How well do first-principles methods describe CsPrCdTe3 (Cmcm)?

### Density
| source | value | notes |
|---|---|---|
| PBEsol | 5.659 g/cm³ | calculated |
| HSE06+D3 | 5.83 g/cm³ | calculated |
| r²SCAN | 5.28 g/cm³ | calculated |
| PBE | 5.17 g/cm³ | calculated |
| r²SCAN+rVV10 | 5.5 g/cm³ | calculated |
| HSE06 | 5.24 g/cm³ | calculated |
| lab | 5.515 g/cm³ | orthorhombic, calculated from X-ray cell |

### Volume
| source | value | notes |
|---|---|---|
| r²SCAN | 40.3 Å³/atom | calculated |
| HSE06+D3 | 36.51 Å³/atom | calculated |
| MACE-MPA-0 (machine-learned potential) | 40.92 Å³/atom | calculated |
| PBEsol | 37.61 Å³/atom | calculated |
| r²SCAN+rVV10 | 38.72 Å³/atom | calculated |
| HSE06 | 40.65 Å³/atom | calculated |
| PBE | 41.18 Å³/atom | calculated |
| lab | 38.59 Å³/atom | 293 K, diffraction |